Calculated properties

r2SCAN meta-GGA gives CaNi8F24 (R32, no. 155) (wavelength: 555, thickness: 200) an absolute reflectance anisotropy between polarizations at 555 nm of 1 points.

r2SCAN meta-GGA gives HfZrO (Cmmm, no. 65) a total magnetic moment per atom of 0.00 μB per atom.

r2SCAN meta-GGA predicts that WSi2O7 (Pa-3) has a total magnetic moment per atom of 0.00 μB per atom.

r2SCAN meta-GGA predicts that Pd3S8 (R-3, no. 148) has a line resistivity at 8 nm linewidth and 300 K (square cross-section, r2SCAN with any spin-orbit coupling correction) of 64.5 μΩ-cm, an electron Drude lifetime τ_D at T = 300 K from r2SCAN, with spin–orbit correction if any of 8.6 fs, an electrical resistivity due to phonon scattering at 77 K in the Ziman approximation, using r2SCAN with any correction for spin-orbit interaction of 6.06 μΩ-cm, a plasma energy ħω_p calculated with r2SCAN, including any SOC shift of 3.65 eV, a phonon-limited temperature coefficient of resistivity α (300 K) of 0.379 % per K and a r2SCAN electrical resistivity anisotropy ratio (max/min, including any SOC correction) of 1.07.

r2SCAN with the gap of HSE06, with independent particles predicts that LuWB4 (Pbam, no. 55) has an extinction coefficient k of the film at 248 nm of 2.00 and a film refractive index at 248 nm of 2.69.

r2SCAN+rVV10 predicts that ordered Cs2ZnSn0.5Ge0.5Te4 (P-1, no. 2) has an E_f of -0.78 eV per atom.

r2SCAN+rVV10 predicts that ZnCoS2 (I-42d, no. 122) (temperature: 300) has a relative weight of four-phonon processes in the scattering of heat-conducting phonons at 300 K (r2SCAN Boltzmann transport) of 16.7 % and a phonon mean free path at which the normalized cumulative κ_L reaches 0.5 (BTE with r2SCAN, T = 300 K) of 348.5 nm.

r2SCAN meta-GGA gives Hf6VN7 (R-3) a crystal density of 12.74 g/cm³, a cohesion energy of 7.26 eV per atom and a DOS at the Fermi level of 0.27 per eV per atom.

DFT (PBEsol) gives the (001) surface of Ba5Pd4S (P42/mmc) a work function φ of 2.15 eV.

perturbation theory (r2SCAN) gives CuNbW2Te6 (Cmc2_1, no. 36) (temperature: 600, bands: hse06, carriers: holes, doping: 19) a high-frequency dielectric constant ε_∞ used in the AMSET calculation of 16.1.

In experiments on ScTc2 (P63/mmc), the superconducting temperature is 10.9 K. isotropic Eliashberg theory in r2SCAN gives ScTc2 (I4/mmm, no. 139) an isotropic Eliashberg T_c (r2SCAN) of 0.0 K.

Boltzmann transport with scattering in proportion to the density of states (r2SCAN's bands fitted to HSE06's, with spin-orbit coupling) predicts that AuOCl (R-3) (temperature: 600, bands: hse06, doping: 21) has a thermoelectric power for 10²¹ electrons/cm³ at 600 K assuming a relaxation time inversely proportional to the density of states of -62 uV/K and a p-type Seebeck coefficient S (p = 10²¹ cm⁻³, T = 600 K, τ⁻¹ ∝ DOS) of 279 uV/K.